Simulation summary

According to LDA+U, LiYTa intermetallic (P6$_{3}$/mmc) (lattice fixed to that of LiScTa) has a computed VBM–CBM gap of 0.00 eV.
At the PBE level, a 2D sheet of VS$_{2}$ (vanadium sulfide) (in-plane strain: +1%, biaxial) shows a softest optical mode frequency at q = 0 (negative if unstable) of 192.9 1/cm.
In experiments on unstrained Al2O3 (θ, C2/m), the band gap is 7.4 eV. At the PBEsol level, θ-Al2O3 (C2/m) (-3% biaxial strain in the (001) plane) shows a computed VBM–CBM gap of 4.82 eV.
At the PBE level, Ti3Ge3S2O2 (C2) shows a unit cell dimension a of 9.752 Å, a length of lattice vector b of 6.462 Å, a c-axis length of 5.607 Å, a D$_{calc}$ of 4.825 g/cc, an average nearest-neighbor distance of 2.156 Å and a ∠(a, c) of the conventional cell of 116.9 °.
Experimentally, HAlO2 (Cmc21) has a volume of 8.16 Å³/atom (diffraction). At the PBE+D3(BJ) level, HAlO2 (Cmc21) shows an average volume per atom of 8.0 Å3/atom.
At the PBEsol level, Mg3Zn2Se5 (Immm) (remark: without LO-TO splitting) shows a highest-frequency Γ mode without LO–TO splitting of 268 1/cm.
At the GFN1-xTB (tight binding) level, In$_{5}$BN$_{6}$ (P31m) shows a bulk modulus of 99 GPa.
At the PBEsol level, ScPb2PSe6 (Fm-3m) shows an average volume per atom of 24.4 Å3/atom.
At the r²SCAN level, Ni3Cu3Sn2 (Pm) (-3% uniaxial strain along [100], other dimensions held) shows an electronic density of states near the Fermi level (within about 0.2 eV) of 0.433 states/eV per atom, a strain energy of 8.386 meV atom⁻¹ and a uniaxial stress σ (positive in tension) of -7.262 GPa.
According to r²SCAN, L10 TiRh (under biaxial strain of +2.4% in the (001) plane) has a perpendicular strain ε$_{⊥}$ along the (001) normal of -3.683 %.
At the SevenNet-0 (machine-learned potential) level, Sr$_{3}$BaHF$_{7}$ (Amm2) (remark: without LO-TO splitting) shows a highest-frequency Γ mode without LO–TO splitting of 817 1/cm.
According to PBE, PbSi (I-4m2) has an average volume per atom of 24.7 Å3/atom.
At the PET-MAD-S 1.6+D3(BJ) (machine-learned potential) level, normal spinel MgGa$_{2}$O$_{4}$ (+4.5% biaxial strain parallel to (001), zero out-of-plane strain) shows a strain energy of 45.94 meV atom⁻¹ and an average in-plane normal stress (+ tensile, − compressive) of 14.43 GPa.
According to PBE, InGaAlN$_{3}$ (indium gallium aluminum nitride) (Cm) (uniaxial strain ε = +3% along [100]) has a longest Ga–neighbour distance in the first coordination sphere of 2.048 Å and an average Poisson strain of -0.746 %.
According to LDA+U, ZrGeO$_{4}$ (P2/c) (remark: doubtful) has a directionally averaged hole effective mass (harmonic mean) of 2.391 m_e.
Experiment gives GaP0.25As0.75 (alloy, F-43m) a band gap of 1.72 eV (film, photoluminescence). At the PW91 level, ordered GaP$_{0.25}$As$_{0.75}$ (Pc) (under biaxial strain of +1% in the (010) plane) shows a computed VBM–CBM gap of 0.23 eV.
In the lab, CdCr2S4 (Fd-3m) shows a highest zone-centre phonon of 396 cm⁻¹ (cubic spinel, single crystal, Raman scattering). At the r²SCAN level, spinel CdCr$_{2}$S$_{4}$ (remark: without LO-TO splitting) shows a highest-frequency Γ mode without LO–TO splitting of 387 1/cm.
At the PBEsol level, InGaNAs (P3m1) (uniaxial strain ε = +2% along [0001]) shows an average Poisson strain of -0.423 %.
At the optB88-vdW level, SnZr$_{2}$WSe$_{8}$ (tin zirconium tungsten selenide) (P3m1) shows an electronic density of states near the Fermi level (within about 0.4 eV) of 0.283 states/eV per atom.
According to PET-MAD-S 1.6 (machine-learned potential), GaAlWO$_{6}$ (gallium aluminum tungsten oxide) (P-42$_{1}$m) has a single-crystal elastic constant C44 of 127.6 GPa.
At the PBE+D4 level, CdSiN$_{2}$ (R3m) shows an enthalpy of formation of -0.21 eV atom⁻¹.
According to PBE, MoAlN (P4/nmm) has an electronic density of states near the Fermi level (within about 0.2 eV) of 0.437 states/eV per atom.
At the PBE level, InAl2P3 (Pmm2) (-3.6% biaxial strain in the (010) plane) (remark: doubtful) shows a mean high-frequency relative permittivity of 8.984 and a polarization-averaged long-wavelength refractive index of 2.997.
According to rigid-ion Morse (force field), Zr$_{3}$GeO$_{8}$ (P-4m2) (remark: doubtful; without LO-TO splitting) has a highest-frequency Γ mode without LO–TO splitting of 935 1/cm.